DFT results

Formula; Space group; experimental value; Theory; Mean atomic volume [Å^3/atom]
NiBr2F8; P-1; -; r2SCAN+rVV10; 15.2
Al3Ir2RhZr3; P-62m; -; DFT-r2SCAN; 17.2
CoRu4Ga5; P4/mmm; -; DFT-r2SCAN; 13.2
Ga2FeBa4S6F4; Pnma; volume = 21.54 Å³/atom (293 K, diffraction); DFT-r2SCAN; 21.5
Zn2Ti3O; P4132; -; DFT-r2SCAN; 13.2
AuPtRhTi; I-4m2; -; DFT-r2SCAN; 15.3
Y8P3NTe4; R-3m; -; DFT-r2SCAN; 24.8
Pd9ScCa2; P4/mmm; -; DFT-r2SCAN; 16.6
RuSbP; P21/c; -; DFT-r2SCAN; 18.7
Cu2RbCs2F7; I4/mmm; -; DFT-r2SCAN; 16.6
NbPt5Al4; Pmmm; -; DFT-r2SCAN; 14.8
C19H17NO2; P-1; -; r2SCAN+rVV10; 8.7